Calculated properties

As measured, MgZn2 (P63/mmc) has a = 5.22, c = 8.56 Å (MgZn2 type (C14)). As measured, MgZn2 (η', distorted Ni2In (B8_2) type, P21/m) has a density of 4.34 g/cm³ (density from lattice constants, precipitate in Al-Zn-Mg alloy, electron diffraction). When eta-MgZn2 is calculated with PBE, the lattice constant a is 5.242 Å, the length of lattice vector c is 8.452 Å, the ρ is 5.121 g/cm³ and the average nearest-neighbor distance ⟨d_NN⟩ is 2.728 Å.

When GaB3N2Sb2 (Pmm2, orthorhombic) is calculated with LDA+SOC, the DOS near E_F (about ±0.2 eV) is 0.109 states/eV per atom.

When Ga2AlN3 (Immm, orthorhombic) (-3% strain along the [100] axis, no transverse cell relaxation) is calculated with PBEsol, the energy relative to the unstrained structure is 14.15 meV/atom and the uniaxial stress (tension positive) is -17.15 GPa.

When TaW2Mo (F-43m, cubic) is calculated with RPBE (remark: doubtful: it includes the strain energy of another functional's geometry), the E_f is -0.08 eV atom⁻¹.

We ran PBE on CaTaO3 (Pm-3m, cubic) (remark: without LO-TO splitting) and found that its highest optical phonon frequency at Γ is 649 cm-1.

Experiment gives Cu3PS4 (Pmn21) a = 7.282, b = 6.339, c = 6.075 Å (diffraction, on the paper's own axes). We ran PBEsol on enargite-type Cu3PS4 and found that its lattice constant a is 7.163 Å, its unit-cell parameter b is 6.238 Å, its length of lattice vector c is 5.990 Å, its ρ is 4.341 g/cm³, its average nearest-neighbor distance ⟨d_NN⟩ is 2.151 Å and its minimum first-shell distance around Cu is 2.239 Å.

When CdZnPb (P-6m2, hexagonal) (at 8 gigapascals) is calculated with PET-OMat-S (machine-learned potential), the volume is 21.3 A^3/atom.

Experimentally, unstrained CuGaSe2 (I-42d) has a band gap of 1.63 eV. We ran PBEsol on CuGaSe2 (P4/mmm, tetragonal) (uniaxially strained by -3% along [001]) and found that its calculated bandgap energy is 0.00 eV.

As measured, PbTe (Fm-3m) has a volume of 33.90 Å³/atom (diffraction). When B1 PbTe is calculated with PET-MAD-S 1.6 (machine-learned potential), the volume is 35.1 A^3/atom.

We ran rev-vdW-DF2 on W3MoSe5Te3 (P3m1) and found that its Hill-averaged shear modulus G_H is 35.21 GPa, its polycrystalline Young's modulus (Hill) is 84.37 GPa, its C11 is 166.8 GPa, its C12 is 33.51 GPa and its C13 is 11.53 GPa.

We ran MACE-MPA-0 (machine-learned potential) on TaSbO5 (P1, triclinic) (ordered, space group P1, 67% unlike pairs) and found that its volume is 14.2 A^3/atom.

When VSn2Se6 (P-3m1, trigonal) (+1.12% [11-20]/[0001] shear strain) is calculated with LDA, the DOS near E_F (about ±0.2 eV) is 0.392 states/eV per atom, the spin polarization near E_F is 69.44 % and the largest single-site spin moment (m_max) is 1.514 μ_B.